Relaxed structures from a DFT study of Sc on Ta's site in LiTaO3 (R3c)

They can include metastable forms and reference structures, such as a clean host or a free molecule. Learned potentials proposed many of the starting structures, and made any amorphous part.

A periodic cell (Li16O48ScTa15, charge -2), relaxed in r2SCAN with forces of up to 0.22 eV/Å left:
80
Lattice="5.1374 -8.8982 0 -5.1374 -8.8982 0 -5.1374 -2.9661 -9.201" pbc="T T T"
Li -5.149 -11.831 -9.179
Li -7.664 -7.419 -9.181
Li -2.586 -7.448 -9.182
Li 0 -11.857 -9.052
Ta -5.138 -14.832 -8.476
Ta -7.717 -10.374 -8.477
Ta -2.57 -10.397 -8.475
Ta -5.125 -5.927 -8.476
O -4.207 -19.423 -7.58
O -1.619 -11.73 -7.579
O -4.434 -4.44 -7.58
O -4.146 -16.161 -7.515
O -6.785 -15.021 -7.518
O -1.65 -15.043 -7.525
O -4.476 -13.303 -7.522
O -6.692 -11.701 -7.524
O -4.229 -10.58 -7.522
O -7.046 -8.838 -7.528
O -1.924 -8.84 -7.532
O -4.131 -7.272 -7.519
Li -5.137 -8.898 -6.89
Li -2.495 -13.343 -6.84
Li -0.023 -8.958 -6.834
Li -2.604 -4.402 -6.841
Ta -2.578 -16.312 -6.179
Ta -5.132 -11.879 -6.18
Sc 0.004 -11.864 -6.179
Ta -2.559 -7.413 -6.177
O -3.551 -17.641 -5.212
O -3.249 -14.804 -5.223
O -1.068 -13.288 -5.192
O -6.099 -13.208 -5.219
O -3.495 -12.05 -5.208
O -5.775 -10.332 -5.221
O -0.691 -10.226 -5.19
O -3.566 -8.737 -5.214
O -6.061 -7.62 -5.215
O -0.922 -7.579 -5.217
O -3.221 -5.896 -5.217
O -3.371 -3.178 -5.183
Li -0.011 -14.813 -4.581
Li -2.544 -10.37 -4.567
Li 2.56 -10.397 -4.576
Li 0.004 -5.931 -4.505
Ta -2.507 -13.347 -3.914
Ta -0.031 -8.952 -3.913
Ta -5.138 -8.9 -3.887
Ta -2.598 -4.396 -3.913
O -1.643 -17.997 -2.917
O -1.573 -14.687 -2.884
O -4.207 -13.562 -2.94
O 0.914 -13.548 -2.91
O -1.914 -11.81 -2.912
O -4.138 -10.221 -2.917
O 1.008 -10.231 -2.909
O -1.657 -9.088 -2.886
O -4.486 -7.371 -2.923
O 0.64 -7.371 -2.944
O -1.561 -5.762 -2.94
O -1.897 -2.917 -2.886
Li 0.002 -11.864 -2.273
Li -2.54 -7.38 -2.252
Li 2.528 -7.406 -2.25
Li 0.019 -3.007 -2.251
Ta 0.001 -14.841 -1.582
Ta -2.569 -10.378 -1.579
Ta 2.577 -10.385 -1.579
Ta 0 -5.936 -1.635
O -0.992 -16.158 -0.616
O -0.641 -13.298 -0.617
O -3.562 -11.725 -0.642
O 1.57 -11.706 -0.611
O -0.921 -10.584 -0.609
O -3.22 -8.856 -0.618
O 1.91 -8.846 -0.645
O -1.01 -7.251 -0.645
O -3.477 -6.122 -0.641
O 1.645 -6.149 -0.642
O -0.63 -4.401 -0.647
O -0.921 -1.679 -0.61

A periodic cell (Li16O48ScTa15), relaxed in r2SCAN with forces of up to 0.35 eV/Å left:
80
Lattice="5.1374 -8.8982 0 -5.1374 -8.8982 0 -5.1374 -2.9661 -9.201" pbc="T T T"
Li -5.156 -11.871 -9.141
Li -2.582 -7.418 -9.144
Ta -5.136 -14.848 -8.509
Ta -2.602 -10.404 -8.477
Ta -5.098 -5.903 -8.519
Ta -7.7 -10.367 -8.447
O -4.456 -4.361 -7.656
O -1.618 -15.028 -7.583
O -1.788 -11.822 -7.554
O -4.166 -19.328 -7.495
O -4.096 -16.103 -7.488
O -6.791 -15.051 -7.54
O -4.543 -13.312 -7.493
O -6.724 -11.716 -7.484
O -4.271 -10.584 -7.52
O -1.943 -8.88 -7.504
O -6.983 -8.831 -7.515
O -4.12 -7.24 -7.539
Li -7.696 -13.389 -7.08
Li -2.668 -13.437 -6.977
Li -5.098 -8.882 -6.859
Li -5.125 -17.725 -6.835
Sc -0.146 -11.702 -6.42
Ta -2.486 -16.312 -6.223
Ta -5.135 -11.864 -6.168
Ta -2.561 -7.414 -6.198
O -2.928 -14.652 -5.281
O -3.536 -17.535 -5.205
O -6.259 -13.118 -5.219
O -3.466 -12.084 -5.21
O -5.777 -10.335 -5.201
O -0.718 -10.132 -5.242
O -3.552 -8.733 -5.209
O -6.001 -7.643 -5.221
O -0.912 -7.499 -5.239
O -3.232 -5.893 -5.214
O -0.481 -13.21 -4.983
O 0.787 -12.387 -4.727
Li -2.553 -10.372 -4.605
Li -5.077 -6.084 -4.493
Li 0.003 -5.909 -4.495
Li -2.488 -19.059 -4.423
Ta -0.064 -8.889 -3.952
Ta -5.101 -8.919 -3.871
Ta -2.564 -13.336 -3.819
Ta -2.609 -4.553 -3.841
O -2.077 -2.88 -3.059
O -1.846 -11.78 -2.957
O 0.998 -10.143 -2.952
O 0.64 -7.281 -2.98
O -1.64 -18.002 -2.935
O -4.191 -13.517 -2.944
O -4.111 -10.241 -2.914
O -1.651 -9.043 -2.879
O -4.506 -7.402 -2.872
O -1.555 -5.785 -2.912
O -1.567 -14.661 -2.847
O 1.014 -13.689 -2.695
Li 0.11 -11.893 -2.674
Li 2.532 -7.426 -2.32
Li -0.04 -2.969 -2.255
Li -2.581 -7.412 -2.19
Ta -2.522 -10.373 -1.591
Ta 2.523 -10.366 -1.6
Ta 0.031 -5.987 -1.56
Ta -0.017 -14.874 -1.488
O -3.534 -11.711 -0.658
O 1.864 -8.838 -0.666
O -0.615 -4.393 -0.7
O -0.934 -1.721 -0.713
O -0.997 -16.249 -0.56
O 1.56 -11.704 -0.629
O -0.914 -10.577 -0.589
O -3.175 -8.85 -0.601
O -0.975 -7.262 -0.605
O -3.473 -6.162 -0.572
O 1.674 -6.13 -0.626
O -0.674 -13.364 -0.526
Li -5.099 -8.985 -0.138
Li -2.514 -4.432 -0.037

A periodic cell (Li16O48ScTa15, charge +2), relaxed in r2SCAN with forces of up to 0.29 eV/Å left:
80
Lattice="5.1374 -8.8982 0 -5.1374 -8.8982 0 -5.1374 -2.9661 -9.201" pbc="T T T"
Li -7.7 -16.104 -9.128
Li -5.125 -11.916 -9.116
Ta -2.737 -10.09 -8.733
Ta -5.264 -6.12 -8.614
Ta -5.156 -14.856 -8.5
Ta -7.706 -10.396 -8.493
O -4.239 -19.375 -7.615
O -1.738 -15.168 -7.601
O -4.542 -13.299 -7.555
O -4.173 -16.158 -7.494
O -6.813 -15.039 -7.537
O -6.688 -11.698 -7.508
O -4.153 -10.58 -7.534
O -7.03 -8.89 -7.501
O -1.94 -8.866 -7.502
O -4.16 -7.218 -7.513
O -4.982 -4.384 -7.328
Li -5.21 -17.741 -6.967
Li -2.84 -13.688 -6.888
Li -5.109 -8.918 -6.827
Li -7.507 -13.349 -6.697
O -1.082 -12.924 -6.635
Ta -2.572 -16.406 -6.203
Ta -5.104 -11.866 -6.2
Ta -2.565 -7.369 -6.164
Sc 0.336 -11.506 -6.017
O -3.387 -12.109 -5.309
O -3.576 -17.676 -5.182
O -3.141 -14.795 -5.231
O -6.039 -13.195 -5.2
O -0.818 -13.207 -5.209
O -5.709 -10.333 -5.221
O -3.58 -8.692 -5.206
O -6.104 -7.636 -5.163
O -0.928 -7.552 -5.196
O -3.192 -5.823 -5.24
O -3.161 -3.073 -5.154
O -0.785 -10.18 -5.14
Li -5.103 -14.834 -4.709
Li -2.61 -10.382 -4.639
Li -5.076 -6.005 -4.566
Li -7.569 -10.317 -4.469
Ta -2.642 -13.318 -3.865
Ta -5.103 -8.915 -3.882
Ta -0.082 -8.921 -3.892
Ta -2.578 -4.36 -3.869
Li -2.515 -16.313 -3.097
O -1.547 -14.62 -2.966
O -1.631 -18.037 -2.92
O -4.246 -13.495 -2.932
O 0.923 -13.527 -2.924
O -1.933 -11.804 -2.918
O -4.119 -10.23 -2.908
O 0.988 -10.165 -2.857
O -4.524 -7.362 -2.902
O 0.699 -7.319 -2.944
O -1.587 -5.816 -2.946
O -1.663 -9.032 -2.828
O -1.896 -2.929 -2.806
Li -5.153 -11.809 -2.293
Li -2.657 -7.407 -2.264
Li -0.006 -11.84 -2.241
Ta -0.116 -6.023 -1.751
Ta -0.006 -14.821 -1.587
Ta -2.552 -10.365 -1.579
Ta 2.545 -10.351 -1.55
O -3.478 -6.13 -0.664
O -0.716 -4.434 -0.681
O -0.669 -13.292 -0.63
O 1.545 -11.694 -0.608
O -0.928 -10.599 -0.62
O -3.211 -8.835 -0.614
O -0.957 -7.266 -0.617
O 1.594 -5.893 -0.628
O -0.937 -1.673 -0.578
O -0.998 -16.128 -0.544
O -3.622 -11.602 -0.519
O 2 -8.845 -0.47
Li -5.113 -8.873 -0.279
Li 2.495 -13.354 -0.01

A periodic cell (Li16O48ScTa15, charge +4), relaxed in r2SCAN with forces of up to 0.53 eV/Å left:
80
Lattice="5.1374 -8.8982 0 -5.1374 -8.8982 0 -5.1374 -2.9661 -9.201" pbc="T T T"
Ta -5.103 -14.84 -8.503
Ta -7.713 -10.361 -8.455
Ta -2.588 -10.377 -8.472
Ta -5.135 -5.948 -8.513
O -6.774 -15.082 -7.602
O -1.646 -15.01 -7.552
O -4.533 -13.26 -7.568
O -1.724 -11.803 -7.567
O -4.483 -4.405 -7.593
O -4.205 -19.364 -7.525
O -4.108 -16.103 -7.48
O -4.242 -10.551 -7.511
O -1.909 -8.87 -7.487
O -7.026 -8.814 -7.533
O -4.133 -7.243 -7.507
O -6.766 -11.69 -7.406
Li -7.707 -13.423 -7.262
Li -2.681 -13.409 -7.01
Li -5.13 -8.851 -6.896
Li -5.111 -17.744 -6.847
Sc -0.141 -11.751 -6.436
Ta -2.513 -16.324 -6.213
Ta -5.079 -11.812 -6.223
Ta -2.546 -7.4 -6.242
O -3.155 -5.722 -5.335
O -3.554 -17.549 -5.193
O -3.002 -14.694 -5.239
O -5.99 -13.244 -5.196
O -3.425 -12.091 -5.241
O -5.734 -10.346 -5.184
O -0.651 -10.245 -5.163
O -3.539 -8.669 -5.198
O -6.011 -7.65 -5.245
O -0.916 -7.547 -5.23
O -0.647 -13.216 -4.892
Li -4.908 -14.94 -4.688
Li -4.978 -6.127 -4.658
Li -2.547 -10.386 -4.601
Li -2.454 -19.047 -4.435
O 0.311 -12.563 -4.012
Ta -2.257 -4.609 -3.962
Ta -5.092 -8.893 -3.896
Ta -0.048 -8.869 -3.912
Ta -2.663 -13.334 -3.795
O 0.923 -13.561 -3.14
O -2.073 -2.916 -3.108
O -4.507 -7.294 -2.958
O 0.649 -7.288 -2.954
O -1.61 -18.012 -2.935
O -4.286 -13.524 -2.916
O -1.951 -11.776 -2.917
O -4.108 -10.194 -2.903
O 1.003 -10.145 -2.918
O -1.642 -9.035 -2.861
O -1.621 -14.628 -2.812
O -1.603 -5.858 -2.828
Li 2.533 -7.456 -2.364
Li -2.621 -7.432 -2.183
Li -0.029 -2.926 -2.246
Li -0.077 -11.688 -2.132
Ta 2.553 -10.371 -1.601
Ta -2.562 -10.34 -1.579
Ta -0.069 -14.924 -1.533
Ta 0.06 -6.011 -1.519
O -0.58 -13.292 -0.666
O 1.563 -11.712 -0.663
O 1.917 -8.84 -0.659
O -3.482 -6.13 -0.674
O -0.616 -4.412 -0.66
O -0.915 -1.742 -0.712
O -0.974 -16.216 -0.562
O -3.549 -11.689 -0.613
O -0.917 -10.591 -0.633
O -3.204 -8.829 -0.586
O -0.961 -7.277 -0.561
O 1.704 -6.125 -0.603
Li -5.115 -8.986 -0.098
Li -2.549 -4.454 -0.06
Li -2.516 -13.308 -0.013
Li 0.008 -8.943 -0.011

A periodic cell (Li16O48ScTa15, charge +4, atomic moments summing to 1.7 μB), relaxed in r2SCAN with forces of up to 0.29 eV/Å left:
80
Lattice="5.1374 -8.8982 0 -5.1374 -8.8982 0 -5.1374 -2.9661 -9.201" pbc="T T T"
Li -7.563 -16.386 -9.124
Li -5.114 -11.917 -9.138
Ta -5.026 -6.162 -8.863
Ta -5.135 -14.793 -8.482
Ta -2.614 -10.367 -8.472
Ta -7.715 -10.325 -8.448
O -4.264 -19.241 -7.58
O -1.618 -11.743 -7.588
O -3.986 -16 -7.466
O -6.747 -15.074 -7.503
O -4.572 -13.216 -7.54
O -4.246 -10.559 -7.483
O -1.934 -8.838 -7.516
O -7.054 -8.742 -7.517
O -4.139 -7.236 -7.524
O -6.815 -11.654 -7.367
O -4.602 -4.614 -7.267
O -1.34 -14.715 -7.222
Li -5.168 -17.576 -6.99
Li -2.764 -13.195 -6.955
Li -5.142 -8.855 -6.837
Li -2.424 -4.549 -6.775
O -0.456 -13.98 -6.411
Sc -0.038 -11.503 -6.345
Ta -5.166 -11.819 -6.173
Ta -2.561 -7.441 -6.155
Ta -2.598 -16.385 -6.056
O -3.09 -14.733 -5.169
O -6.169 -13.156 -5.186
O -3.452 -12.138 -5.232
O -3.559 -8.729 -5.181
O -6.034 -7.624 -5.193
O -0.889 -7.62 -5.217
O -3.178 -5.858 -5.23
O -3.56 -17.671 -5.145
O -5.757 -10.327 -5.147
O -0.79 -10.292 -5.059
O -3.485 -3.083 -5.131
Li -0.041 -5.967 -4.654
Li -2.655 -10.424 -4.582
Li -5.021 -6.088 -4.439
Li -2.501 -1.474 -4.444
Ta -0.059 -8.965 -3.892
Ta -5.126 -8.89 -3.852
Ta -2.533 -4.493 -3.805
Ta -2.779 -13.328 -3.731
O -1.544 -14.578 -2.972
O 0.891 -13.504 -2.976
O -1.613 -18.017 -2.861
O -1.943 -11.798 -2.946
O -4.102 -10.195 -2.874
O 1.007 -10.216 -2.88
O 0.686 -7.354 -2.923
O -4.495 -7.325 -2.93
O -1.574 -5.824 -2.879
O -1.94 -2.924 -2.877
O -4.348 -13.486 -2.812
O -1.643 -8.997 -2.792
Li -5.208 -11.743 -2.542
Li -2.518 -16.342 -2.268
Li -0.033 -11.863 -2.274
Li -2.65 -7.351 -2.268
Ta -0.023 -14.819 -1.593
Ta 2.541 -10.375 -1.556
Ta -2.512 -10.281 -1.598
Ta -0.002 -6.138 -1.601
O -1.066 -16.098 -0.661
O -3.474 -6.188 -0.686
O -0.571 -13.29 -0.581
O -3.478 -11.796 -0.643
O 1.607 -11.692 -0.561
O -0.901 -10.597 -0.621
O 1.917 -8.83 -0.618
O 1.614 -6.091 -0.593
O -0.787 -4.514 -0.591
O -0.878 -1.74 -0.579
O -3.243 -8.929 -0.468
O -0.996 -7.334 -0.546
Li -0.096 -17.737 -0.168
Li 2.41 -13.427 -0.094

A periodic cell (Li16O48ScTa15, charge -1, atomic moments summing to 0.8 μB), relaxed in r2SCAN with forces of up to 0.38 eV/Å left:
80
Lattice="5.1374 -8.8982 0 -5.1374 -8.8982 0 -5.1374 -2.9661 -9.201" pbc="T T T"
Li -5.145 -11.854 -9.189
Li -7.669 -7.41 -9.184
Li -2.576 -7.443 -9.174
Li -0.001 -11.873 -9.071
Ta -5.141 -14.838 -8.472
Ta -7.712 -10.378 -8.482
Ta -2.57 -10.393 -8.478
Ta -5.117 -5.93 -8.478
O -4.211 -19.412 -7.586
O -1.631 -11.743 -7.583
O -4.437 -4.435 -7.584
O -4.133 -16.153 -7.507
O -6.784 -15.03 -7.514
O -1.642 -15.042 -7.519
O -4.489 -13.301 -7.515
O -6.701 -11.704 -7.512
O -4.229 -10.58 -7.518
O -7.037 -8.843 -7.526
O -1.927 -8.846 -7.525
O -4.128 -7.27 -7.517
Li -2.538 -13.351 -6.896
Li -5.126 -8.893 -6.883
Li -2.606 -4.43 -6.86
Li -0.024 -8.94 -6.84
Sc -0.009 -11.832 -6.255
Ta -2.558 -16.331 -6.192
Ta -5.133 -11.863 -6.194
Ta -2.559 -7.413 -6.171
O -3.548 -17.635 -5.213
O -3.206 -14.783 -5.223
O -1.051 -13.294 -5.185
O -6.134 -13.184 -5.213
O -3.498 -12.071 -5.202
O -5.777 -10.335 -5.216
O -0.685 -10.228 -5.196
O -3.567 -8.74 -5.21
O -6.054 -7.628 -5.211
O -0.92 -7.579 -5.215
O -3.218 -5.894 -5.209
O -3.397 -3.186 -5.175
Li -2.552 -10.374 -4.574
Li 2.565 -10.386 -4.563
Li -5.135 -5.949 -4.59
Li 0.003 -5.939 -4.516
Ta -2.56 -13.352 -3.858
Ta -0.033 -8.955 -3.912
Ta -5.133 -8.905 -3.879
Ta -2.582 -4.446 -3.862
O 0.642 -7.356 -2.951
O -1.638 -18.007 -2.916
O -1.578 -14.678 -2.875
O -4.23 -13.558 -2.931
O 0.913 -13.544 -2.908
O -1.897 -11.82 -2.92
O -4.129 -10.228 -2.918
O 1.01 -10.231 -2.912
O -1.655 -9.097 -2.883
O -4.491 -7.369 -2.917
O -1.553 -5.786 -2.935
O -1.909 -2.931 -2.881
Li -2.546 -7.398 -2.257
Li 2.532 -7.42 -2.258
Li 0.01 -11.859 -2.238
Li 0.006 -2.995 -2.242
Ta 0.003 -14.849 -1.572
Ta -2.57 -10.375 -1.576
Ta 2.575 -10.382 -1.576
Ta 0.003 -5.957 -1.607
O -3.565 -11.731 -0.65
O -0.988 -16.158 -0.608
O -0.631 -13.304 -0.61
O 1.565 -11.698 -0.606
O -0.925 -10.596 -0.606
O -3.215 -8.86 -0.612
O 1.911 -8.837 -0.648
O -1.005 -7.269 -0.635
O -3.466 -6.127 -0.642
O 1.654 -6.145 -0.638
O -0.632 -4.41 -0.642
O -0.924 -1.688 -0.611

A periodic cell (Li16O48ScTa15, charge +1, atomic moments summing to 0.8 μB), relaxed in r2SCAN with forces of up to 0.24 eV/Å left:
80
Lattice="5.1374 -8.8982 0 -5.1374 -8.8982 0 -5.1374 -2.9661 -9.201" pbc="T T T"
Li -5.139 -11.921 -9.165
Li -7.664 -7.393 -9.2
Li -2.574 -7.4 -9.139
Ta -5.15 -14.853 -8.486
Ta -7.697 -10.363 -8.458
Ta -2.636 -10.375 -8.514
Ta -5.109 -5.901 -8.495
O -4.218 -19.241 -7.579
O -1.804 -11.821 -7.619
O -4.486 -4.351 -7.636
O -4.099 -16.088 -7.477
O -6.797 -15.06 -7.534
O -1.623 -15.011 -7.54
O -4.575 -13.278 -7.521
O -4.282 -10.58 -7.53
O -1.941 -8.891 -7.508
O -7.004 -8.819 -7.518
O -4.121 -7.233 -7.515
O -6.793 -11.702 -7.417
Li -7.736 -13.412 -7.031
Li -2.71 -13.426 -7.019
Li -5.11 -8.875 -6.868
Li -5.135 -17.658 -6.823
Sc -0.184 -11.586 -6.562
Ta -2.487 -16.311 -6.201
Ta -5.16 -11.856 -6.179
Ta -2.565 -7.43 -6.186
O -3.003 -14.655 -5.255
O -3.53 -17.548 -5.197
O -6.203 -13.15 -5.183
O -3.462 -12.091 -5.228
O -5.778 -10.327 -5.205
O -0.706 -10.172 -5.222
O -3.557 -8.745 -5.206
O -6.002 -7.616 -5.211
O -0.906 -7.551 -5.242
O -3.183 -5.894 -5.184
O -0.128 -13.087 -5.022
O 1.024 -12.389 -4.978
Li -5.091 -14.884 -4.593
Li -2.54 -10.384 -4.581
Li -2.491 -19.084 -4.424
Li -5.043 -6.091 -4.402
Ta -5.11 -8.922 -3.873
Ta -0.045 -8.92 -3.926
Ta -2.709 -13.338 -3.784
Ta -2.51 -4.591 -3.782
O -1.883 -11.805 -2.979
O 1.01 -10.224 -2.971
O 0.642 -7.296 -2.957
O -2.003 -2.915 -3.01
O -1.64 -18.014 -2.937
O -1.54 -14.605 -2.934
O -4.295 -13.508 -2.904
O -4.122 -10.238 -2.907
O -1.643 -9.072 -2.879
O -4.505 -7.384 -2.893
O 1 -13.614 -2.78
O -1.572 -5.873 -2.847
Li -2.576 -16.324 -2.335
Li 0.024 -11.882 -2.295
Li -2.607 -7.47 -2.197
Li -0.074 -2.936 -2.208
Ta -2.545 -10.378 -1.59
Ta 2.522 -10.372 -1.599
Ta 0.003 -14.855 -1.527
Ta 0.002 -6.018 -1.528
O 1.858 -8.831 -0.694
O -0.939 -1.735 -0.702
O -1.017 -16.196 -0.615
O -0.653 -13.329 -0.574
O -3.55 -11.717 -0.647
O 1.555 -11.698 -0.615
O -0.909 -10.609 -0.626
O -3.176 -8.854 -0.607
O -0.959 -7.31 -0.557
O -3.451 -6.151 -0.625
O 1.682 -6.108 -0.64
O -0.627 -4.427 -0.646
Li -5.128 -8.972 -0.219

A periodic cell (Li16O48ScTa15, charge +3, atomic moments summing to 0.9 μB), relaxed in r2SCAN with forces of up to 0.35 eV/Å left:
80
Lattice="5.1374 -8.8982 0 -5.1374 -8.8982 0 -5.1374 -2.9661 -9.201" pbc="T T T"
Li -7.642 -16.281 -9.178
Li -2.565 -16.302 -9.157
Li -5.108 -11.896 -9.16
Ta -5.11 -14.831 -8.501
Ta -2.595 -10.388 -8.502
Ta -7.703 -10.349 -8.481
Ta -5.094 -5.952 -8.497
O -1.77 -11.871 -7.657
O -4.268 -4.499 -7.568
O -4.203 -19.251 -7.528
O -4.05 -16.072 -7.491
O -6.731 -15.134 -7.512
O -1.56 -14.974 -7.461
O -4.579 -13.276 -7.498
O -4.249 -10.586 -7.535
O -7.001 -8.803 -7.527
O -4.096 -7.302 -7.52
O -6.784 -11.672 -7.434
O -1.89 -8.946 -7.447
Li -7.542 -13.469 -6.994
Li -5.086 -17.628 -6.942
Li -2.725 -13.422 -6.946
Li -5.117 -8.908 -6.883
Sc -0.058 -11.868 -6.83
Ta -2.479 -16.325 -6.203
Ta -5.157 -11.815 -6.189
Ta -2.581 -7.458 -6.208
O -3.551 -17.601 -5.208
O -3.078 -14.703 -5.237
O -6.226 -13.145 -5.216
O -3.523 -12.091 -5.189
O -5.781 -10.294 -5.208
O -3.545 -8.762 -5.201
O -0.895 -7.736 -5.229
O -6.006 -7.58 -5.188
O -3.158 -5.853 -5.227
O -0.772 -12.939 -5.044
O -0.65 -10.665 -5.021
Li -5.085 -14.844 -4.869
O -0.049 -11.851 -4.56
Li -2.68 -10.429 -4.477
Li -5.061 -5.941 -4.489
Li -2.452 -19.09 -4.41
Ta -5.1 -8.875 -3.891
Ta -2.727 -13.366 -3.793
Ta 0.09 -8.758 -3.808
Ta -2.43 -4.647 -3.774
O 0.962 -13.576 -2.971
O 1.043 -10.2 -2.956
O -2.003 -2.94 -3.01
O -1.593 -18.012 -2.894
O -1.559 -14.605 -2.921
O -4.324 -13.534 -2.88
O -1.966 -11.816 -2.916
O -4.112 -10.176 -2.877
O -1.57 -9.121 -2.913
O -4.476 -7.365 -2.886
O 0.742 -7.308 -2.871
O -1.532 -5.926 -2.841
Li -2.468 -16.316 -2.261
Li 0.033 -11.876 -2.291
Li -0.043 -2.903 -2.278
Li -2.584 -7.51 -2.211
Ta 0.029 -14.81 -1.575
Ta -2.529 -10.398 -1.568
Ta 2.56 -10.388 -1.582
Ta 0.031 -5.952 -1.46
Li -5.129 -8.912 -0.738
O 1.909 -8.825 -0.695
O -0.901 -1.74 -0.667
O -1.002 -16.133 -0.644
O -0.612 -13.278 -0.622
O -3.538 -11.724 -0.632
O 1.592 -11.702 -0.603
O -0.899 -10.577 -0.594
O -3.171 -8.821 -0.633
O -0.948 -7.29 -0.565
O -3.453 -6.11 -0.638
O 1.697 -6.085 -0.587
O -0.654 -4.418 -0.586

A periodic cell (Li16O48ScTa15, charge +2), relaxed in r2SCAN with forces of up to 0.54 eV/Å left:
80
Lattice="5.1374 -8.8982 0 -5.1374 -8.8982 0 -5.1374 -2.9661 -9.201" pbc="T T T"
Li -2.542 -7.494 -9.161
Li -5.072 -11.893 -9.134
Ta -7.478 -10.349 -8.6
Ta -5.172 -14.771 -8.468
Ta -5.071 -5.93 -8.484
Ta -2.614 -10.421 -8.436
Li -5.215 -17.636 -7.983
O -4.098 -16.13 -7.561
O -1.97 -8.818 -7.551
O -4.379 -4.422 -7.604
O -1.635 -14.938 -7.462
O -4.468 -13.279 -7.515
O -6.69 -11.718 -7.508
O -4.247 -10.587 -7.476
O -7.048 -8.846 -7.517
O -4.16 -7.246 -7.454
O -6.754 -15.046 -7.439
O -1.572 -11.633 -7.44
O -4.112 -19.399 -7.339
Li -2.571 -13.204 -6.849
Li -5.123 -8.909 -6.813
Li -2.532 -4.443 -6.815
Ta -2.526 -16.164 -6.33
O 0.473 -9.641 -6.302
Sc 0.056 -12.102 -6.21
Ta -2.561 -7.472 -6.152
Ta -5.165 -11.89 -6.149
O -3.653 -17.912 -5.381
O -6.121 -13.225 -5.194
O -3.497 -12.114 -5.202
O -5.785 -10.369 -5.159
O -3.613 -8.763 -5.199
O -6.155 -7.678 -5.205
O -3.179 -5.95 -5.158
O -3.292 -14.895 -5.145
O -1.062 -13.347 -5.144
O -0.922 -7.782 -5.145
O -3.411 -3.229 -5.13
Li -5.12 -5.987 -4.564
Li -0.038 -5.892 -4.564
Li -2.551 -1.631 -4.494
Li -2.897 -10.438 -4.407
Ta -2.51 -13.358 -3.897
Ta -5.216 -8.889 -3.875
Ta -2.598 -4.444 -3.882
Ta -0.003 -8.766 -3.711
O 0.961 -10.239 -2.984
O -1.703 -17.993 -2.903
O -4.23 -13.525 -2.885
O -1.94 -11.778 -2.94
O -4.144 -10.184 -2.882
O -1.643 -9.101 -2.87
O -4.524 -7.364 -2.93
O 0.755 -7.359 -2.855
O -1.518 -5.811 -2.903
O -1.914 -2.926 -2.873
O -1.609 -14.68 -2.818
O 0.933 -13.57 -2.845
Li -5.152 -11.804 -2.358
Li -2.604 -7.359 -2.379
Li 0.007 -11.857 -2.269
Li 2.597 -7.401 -2.105
Ta -0.023 -14.852 -1.604
Ta 2.57 -10.408 -1.569
Ta 0.032 -5.775 -1.592
Ta -2.613 -10.385 -1.537
O -3.575 -11.769 -0.629
O 1.515 -11.688 -0.639
O -0.952 -10.596 -0.593
O 1.935 -8.851 -0.605
O -0.93 -7.285 -0.635
O -3.519 -6.186 -0.554
O 1.622 -6.135 -0.598
O -0.94 -1.702 -0.597
O -0.979 -16.142 -0.535
O -0.616 -13.366 -0.507
O -3.235 -8.865 -0.535
O -0.717 -4.401 -0.546
Li 2.474 -13.332 -0.129
Li 5.078 -8.928 -0.008

A periodic cell (Li16O48ScTa15), relaxed in r2SCAN with forces of up to 0.33 eV/Å left:
80
Lattice="5.1374 -8.8982 0 -5.1374 -8.8982 0 -5.1374 -2.9661 -9.201" pbc="T T T"
Li -2.62 -16.314 -9.173
Li -0.097 -11.761 -9.156
Li -5.113 -11.891 -9.148
Li -2.566 -7.43 -9.138
Ta -5.212 -6.111 -8.566
Ta -5.158 -14.832 -8.466
Ta -7.708 -10.394 -8.454
Ta -2.574 -10.351 -8.486
O -4.229 -19.395 -7.607
O -1.74 -15.142 -7.621
O -1.57 -11.646 -7.608
O -1.912 -8.802 -7.553
O -4.173 -16.151 -7.487
O -6.806 -15.001 -7.513
O -4.465 -13.292 -7.541
O -6.694 -11.719 -7.48
O -4.222 -10.573 -7.521
O -7.059 -8.879 -7.493
O -4.154 -7.302 -7.509
O -4.747 -4.639 -7.15
Li -2.422 -13.323 -6.962
Li -0.032 -8.846 -6.876
Li -5.135 -8.925 -6.829
Li -2.564 -4.437 -6.71
Ta -2.571 -16.315 -6.18
Ta -5.093 -11.887 -6.196
Sc 0.064 -11.647 -6.177
Ta -2.562 -7.417 -6.172
O -0.505 -13.608 -5.939
O -3.363 -12.104 -5.267
O -3.584 -17.627 -5.21
O -3.135 -14.741 -5.205
O -6.05 -13.193 -5.194
O -5.713 -10.361 -5.202
O -3.56 -8.729 -5.199
O -6.067 -7.664 -5.223
O -0.917 -7.597 -5.215
O -3.142 -5.882 -5.198
O -3.331 -3.134 -5.179
O -0.767 -10.227 -5.101
Li -2.593 -10.378 -4.556
Li -5.049 -6.016 -4.605
Li -0.072 -5.979 -4.575
Li -7.664 -10.361 -4.549
Ta -5.135 -8.904 -3.876
Ta -0.034 -8.94 -3.896
Ta -2.58 -4.353 -3.9
Ta -2.73 -13.328 -3.8
O -1.524 -14.587 -3.023
O 0.667 -7.314 -2.956
O -1.63 -18.004 -2.905
O 0.929 -13.512 -2.923
O -1.923 -11.817 -2.933
O -4.118 -10.224 -2.906
O 1.011 -10.199 -2.891
O -4.494 -7.345 -2.948
O -1.541 -5.753 -2.924
O -1.883 -2.897 -2.856
O -4.272 -13.451 -2.838
O -1.644 -9.051 -2.815
Li -2.544 -16.291 -2.262
Li -2.6 -7.353 -2.3
Li -0.003 -11.841 -2.234
Li -0.047 -2.882 -2.239
Ta 0.019 -14.8 -1.607
Ta 2.56 -10.371 -1.552
Ta -2.568 -10.346 -1.562
Ta -0.05 -6.052 -1.61
O -1.051 -16.099 -0.704
O -3.477 -6.148 -0.655
O 1.613 -6.094 -0.65
O -0.637 -13.282 -0.624
O 1.549 -11.693 -0.612
O -0.931 -10.589 -0.607
O -3.26 -8.881 -0.563
O 1.91 -8.821 -0.638
O -1.011 -7.326 -0.615
O -0.706 -4.462 -0.618
O -0.924 -1.683 -0.56
O -3.603 -11.66 -0.528
